Simulation summary

Within r2SCAN+rVV10, Mo₂S (P4/nmm) is found to have an atomic volume of 16.2 A^3/atom.

BaTl₂Sb₂ (P6̄m2) was studied in r2SCAN+rVV10, where its atomic volume equals 37.1 A^3/atom.

Tl₂YSbS₄ (R3̄m) was studied in r2SCAN, where its atomic volume equals 26.1 A^3/atom.

TiRuBe₂ (Fm3̄m) was studied in PBE, where its atomic volume equals 11.4 A^3/atom.

Within r2SCAN, MoMn2B (Cmcm) is found to have an atomic volume of 11.1 A^3/atom.

Within r2SCAN+rVV10, Rb₃AuCl₂ (P6₃/mcm) is found to have an atomic volume of 36.5 A^3/atom.

Within r2SCAN+D3, KSb₄F₁₃ (I4/m) is found to have an atomic volume of 15.5 A^3/atom. Experiment gives it a volume of 16.42 Å³/atom (diffraction).

Mn₂SnSeS₃ (Amm2) was studied in r2SCAN+rVV10, where its atomic volume equals 20.4 A^3/atom.

K₃BaSbTe (Pmmn) was studied in r2SCAN+rVV10, where its atomic volume equals 37.6 A^3/atom.

Within r2SCAN, NaGaAs (P4/nmm) is found to have an atomic volume of 23.4 A^3/atom.

NbSiO3(PO4) (P21) was studied in r2SCAN, where its atomic volume equals 14.9 A^3/atom.

Within r2SCAN, TiNb2Mo (F-43m) is found to have an atomic volume of 16.9 A^3/atom.

LiCa2Al3 (R-3m) was studied in r2SCAN, where its atomic volume equals 21.8 A^3/atom.

Within r2SCAN, hexagonal vanadium diboride is found to have an atomic volume of 7.8 A^3/atom. In experiments on it, the volume is 7.93 Å³/atom (295 K, diffraction).

Within r2SCAN, PbGeS₃ (P2₁/c) is found to have an atomic volume of 27.2 A^3/atom.

Within r2SCAN+rVV10, Rb2MgGeCl6 (Pmc21) is found to have an atomic volume of 26.6 A^3/atom.